compound & space group & system & measured & method & remark & result \\
\hline
Cs3NaPb4 & P21/m, monoclinic & Sn on the Pb site (SnPb) (5-fold site), 1 out of 16 & - & DFT-r2SCAN & - & lattice parameter along the a axis 7.451 angstrom; unit-cell parameter b 11.13 angstrom; c-axis lattice parameter 9.493 angstrom; ⟨d_NN⟩ (dopant site, 5-fold coordination) 3.154 angstrom; atomic volume change ΔΩ/Ω_0 -0.279 % \\
NaBaTa2O6 & Cmmm, orthorhombic & neutral Na-on-Ta antisite (NaTa), 30-site supercell & - & DFT-HSE06 & - & DOS within ~0.4 eV of E_F 0.453 states/eV per atom \\
Ga2Te5 & Cmc21, orthorhombic & 2D slab, 1L & Ga2Te5 (I4/m): smallest direct gap 1.36 eV (film, optical absorption corrected for scattering) & HISS & - & calculated lowest direct bandgap 1.887 eV; harmonic average of the effective mass of holes over crystal directions 0.408 mₑ \\
MAX-phase Ta2GaC & - & Zr on the Ta site (ZrTa), 1 out of 16 & - & r²SCAN+rVV10 & - & DOS within ~0.4 eV of E_F 0.331 states/eV per atom \\
CoNi3 & Imm2, orthorhombic & (100) slab, film 7.3 angstroms in thickness & - & DFT-HSE06 & doubtful: it includes the strain energy of another functional's geometry & surface energy γ 1.48 J/m^2 \\
LiH3O2 & C2/m & - & - & RS-DDH & - & calculated largest energy gap near the Fermi level 9.303 eV; calculated energy gap between occupied and unoccupied states 9.303 eV \\
GeSi9C2 & Pmm2 & P substituting for Si (site 2 of 9), 1 in 36 & - & DFT-r2SCAN & - & ΔE_sub -0.21 eV \\
Mo4TeS7 & R3m & - & - & rev-vdW-DF2 & - & formation energy per atom -0.93 eV atom⁻¹ \\
MnFe3 & P63/mmc, hexagonal & (0001) slab, film 3.9 angstroms in thickness & - & SevenNet-0 (machine-learned potential) & - & surface energy γ 1.36 J/m^2 \\
Co2Cu2Al & R-3m, rhombohedral & (10-11) slab, film 6.6 angstroms in thickness & - & HSEsol & - & DOS within ~0.2 eV of E_F 0.240 states/eV per atom; spin polarisation in the vicinity of the Fermi level 8.36 %; largest single-site spin moment (m_max) 1.934 μB \\
NaAgGa2S4 & I-4, tetragonal & neutral Ga vacancy (VGa) (site 1 of 2), 32-atom supercell, elemental reference states & - & DFT (LDA) & doubtful: it includes the strain energy of another functional's geometry & E_form 5.65 eV \\
wurtzite ZnTe & P63mc, hexagonal & P on the Te site (PTe), 1 out of 18 & - & r²SCAN+SOC & doubtful: it includes the strain energy of another functional's geometry & ΔE_sub 1.07 eV \\
ScNb2Si2 & P4/mbm, tetragonal & (100) slab, film 17.1 angstroms in thickness & - & SevenNet-l3i5 (machine-learned potential) & - & surface energy γ 1.98 J/m^2 \\
Al4N3P & Pm & Si substituting for N (site 2 of 3), 1 in 12 & - & DFT-r2SCAN & - & calculated largest energy gap near the Fermi level 0.552 eV; calculated energy gap between occupied and unoccupied states 0.552 eV \\
Nb4Pt & Fmmm, orthorhombic & (100) slab, film 6.9 angstroms in thickness & - & SevenNet-l3i5 (machine-learned potential) & - & surface energy γ 1.90 J/m^2 \\
GaAlPSb & P-4m2, tetragonal & neutral interstitial Ga (Ga_i), 32-site supercell & - & DFT-r2SCAN & - & largest displacement of a host atom 0.203 angstrom \\